DFT results

Q: What does HSE06 give for anticotunnite magnesium silicide (at 12 gigapascals)?
A: The electronic density of states near the Fermi level (within about 0.4 eV) is 0.112 states/eV per atom.

Task: estimate the rev-vdW-DF2 result for trigonal MoS2Se6Sn3 [P3m1] (remark: doubtful: the average over energy may be far from the value at the Fermi level itself, and can even change the other way).
Answer: electronic density of states near the Fermi level (within about 0.4 eV) 0.354 states/eV per atom

Q: What does r²SCAN give for trigonal BaPtS6Te [P-31m]?
A: The electronic density of states near the Fermi level (within about 0.4 eV) is 0.626 states/eV per atom and the E − E(P312 ordering) is 98.33 meV/atom.

Q: What does OFR2 give for monoclinic Al6CuRu2 [C2/m] (Immm ordering)?
A: The electronic density of states near the Fermi level (within about 0.4 eV) is 0.479 states/eV per atom.

Q: What does TM give for monoclinic Hf2S2SnTe6Ti [P2/m]?
A: The electronic density of states near the Fermi level (within about 0.4 eV) is 0.346 states/eV per atom.

Task: estimate the HSE06 result for orthorhombic Co2Ge (dicobalt germanide) [Pnma] (spin-paired calculation).
Answer: electronic density of states near the Fermi level (within about 0.4 eV) 0.420 states/eV per atom

In experiments on unstrained MnPd (CuAuI type, P4/mmm), the ordered moment is 4.4 μB (for Mn, 298 K, neutron diffraction).
Q: What does PBEsol give for tetragonal MnPd [P4/mmm] (under uniaxial strain of +1.5% in the [001] direction)?
A: The electronic density of states near the Fermi level (within about 0.4 eV) is 0.548 states/eV per atom, the largest single-site spin moment (m_max) is 3.656 μB, the energy relative to the unstrained structure is 1.200 meV/atom and the uniaxial stress σ (positive in tension) is 1.881 GPa.

Task: estimate the PBEsol result for monoclinic HgPbTe2 [C2/m] (under biaxial strain of -1.6% in the (010) plane).
Answer: electronic density of states near the Fermi level (within about 0.4 eV) 0.331 states/eV per atom, energy relative to the unstrained structure 3.131 meV/atom and average in-plane stress (tensile positive) -0.995 GPa

Task: estimate the PBEsol result for monoclinic O8VW3 [Pm] (same cell size and shape as Ti3VO8).
Answer: electronic density of states near the Fermi level (within about 0.4 eV) 0.550 states/eV per atom, spin polarization P close to the Fermi level 5.36 % and largest single-site spin moment (m_max) 1.280 μB

Task: estimate the HSE06 result for trigonal Cu7MgS5Se3 [P3m1].
Answer: electronic density of states near the Fermi level (within about 0.4 eV) 0.611 states/eV per atom

Q: What does SOGGA give for trigonal BaIrO6Rh [P-31m]?
A: The electronic density of states near the Fermi level (within about 0.4 eV) is 0.637 states/eV per atom, the spin polarization P close to the Fermi level is -0.33 % and the largest single-site spin moment (m_max) is 0.049 μB.

Measurements on LuNiO3 (Pnma) find an ordered moment of 1.4 μB (for Ni, the larger of two Ni sites' moments, at 2 K, by neutron diffraction, on a powder).
Task: estimate the PBEsol result for orthorhombic LuNiO3 (lutetium nickelate) [Pnma] (sheared by +6.75% between the [010] and [100] axes).
Answer: electronic density of states near the Fermi level (within about 0.4 eV) 0.306 states/eV per atom, spin polarization P close to the Fermi level 2.47 %, largest single-site spin moment (m_max) 0.642 μB, energy relative to the unstrained structure 15.26 meV/atom and shear stress component 7.193 GPa

Q: What does rev-vdW-DF2 give for rhombohedral SSeTa [R-3m]?
A: The electronic density of states near the Fermi level (within about 0.4 eV) is 0.479 states/eV per atom.

As measured, MnRh (tetragonal CuAu (L1_0) type, P4/mmm) has an ordered moment of 2.3 μB (for Mn, 77 K, neutron diffraction).
Q: What does HSE06 give for B2 MnRh?
A: The electronic density of states near the Fermi level (within about 0.4 eV) is 0.655 states/eV per atom, the spin polarization P close to the Fermi level is 45.79 % and the largest single-site spin moment (m_max) is 4.133 μB.

Task: estimate the PBEsol result for orthorhombic CdPtSi [Pnma].
Answer: electronic density of states near the Fermi level (within about 0.4 eV) 0.320 states/eV per atom

Q: What does r²SCAN give for monoclinic Cd5SeSnTe5 [Cm]?
A: The electronic density of states near the Fermi level (within about 0.4 eV) is 0.210 states/eV per atom.

Task: estimate the r²SCAN result for monoclinic Ge2Sc6SnZn6 [C2/m].
Answer: electronic density of states near the Fermi level (within about 0.4 eV) 0.652 states/eV per atom

Q: What does HISS give for Ti4Rh4As3P [Pm]?
A: The electronic density of states near the Fermi level (within about 0.4 eV) is 0.185 states/eV per atom.

Task: estimate the MS1 result for tetragonal La2NOPd4Si4 [P4/mmm].
Answer: electronic density of states near the Fermi level (within about 0.4 eV) 0.386 states/eV per atom

Q: What does BLYP give for cubic In3S4 [Fd-3m] (uniaxial ε_[001] = +1%, ε⊥ = 0)?
A: The electronic density of states near the Fermi level (within about 0.4 eV) is 0.339 states/eV per atom.

Task: estimate the r²SCAN result for AuCuS [Cmcm].
Answer: electronic density of states near the Fermi level (within about 0.4 eV) 0.056 states/eV per atom

Q: What does PBEsol give for Y5Rh2O12 [C2/m] (at 8 GPa)?
A: The electronic density of states near the Fermi level (within about 0.4 eV) is 0.425 states/eV per atom and the spin polarization P close to the Fermi level is -19.91 %.

Q: What does r2SCAN+rVV10 give for hexagonal Mo3NbSe8 [P-6m2]?
A: The electronic density of states near the Fermi level (within about 0.4 eV) is 0.220 states/eV per atom.

Q: What does PBEsol give for trigonal Al4As3Ga2N3 [P3m1] (under uniaxial strain of -1.6% in the [1-100] direction)?
A: The electronic density of states near the Fermi level (within about 0.4 eV) is 0.118 states/eV per atom, the energy relative to the unstrained structure is 1.375 meV/atom and the uniaxial stress σ (positive in tension) is -1.821 GPa.

Q: What does PBEsol give for orthorhombic CSn5 [Fmmm]?
A: The electronic density of states near the Fermi level (within about 0.4 eV) is 0.305 states/eV per atom.

Task: estimate the PBEsol+SOC result for MnPd4Pt [C2/m].
Answer: electronic density of states near the Fermi level (within about 0.4 eV) 1.053 states/eV per atom, largest single-site spin moment (m_max) 3.804 μB and maximum absolute m_orb over all atomic sites 0.031 μB

Task: estimate the r²SCAN result for monoclinic Cu4NiS7Si2 [C2] (at 1.5 gigapascals).
Answer: electronic density of states near the Fermi level (within about 0.4 eV) 0.321 states/eV per atom, spin polarization P close to the Fermi level -19.23 % and largest single-site spin moment (m_max) 1.193 μB

Task: estimate the HSE06+D3(BJ) result for monoclinic Hf2S5Te3Zr2 [Pm] (uniaxial ε_[001] = -3.6%, ε⊥ = 0).
Answer: electronic density of states near the Fermi level (within about 0.4 eV) 0.103 states/eV per atom

Q: What does r²SCAN give for LaCoSn4 [Cmcm]?
A: The electronic density of states near the Fermi level (within about 0.4 eV) is 0.578 states/eV per atom.

Task: estimate the r2SCAN+D3(BJ)-ATM result for orthorhombic AlAu4GaY6 [Cmmm].
Answer: electronic density of states near the Fermi level (within about 0.4 eV) 0.523 states/eV per atom and E − E(I4/mmm ordering) -2.452 meV/atom

Task: estimate the WC result for SnPtNi6 [P4/mmm].
Answer: electronic density of states near the Fermi level (within about 0.4 eV) 1.249 states/eV per atom, spin polarization P close to the Fermi level -27.87 % and largest single-site spin moment (m_max) 0.706 μB

Q: What does LDA give for orthorhombic IrMo [Pmma] (same cell size and shape as NbIr)?
A: The electronic density of states near the Fermi level (within about 0.4 eV) is 0.743 states/eV per atom.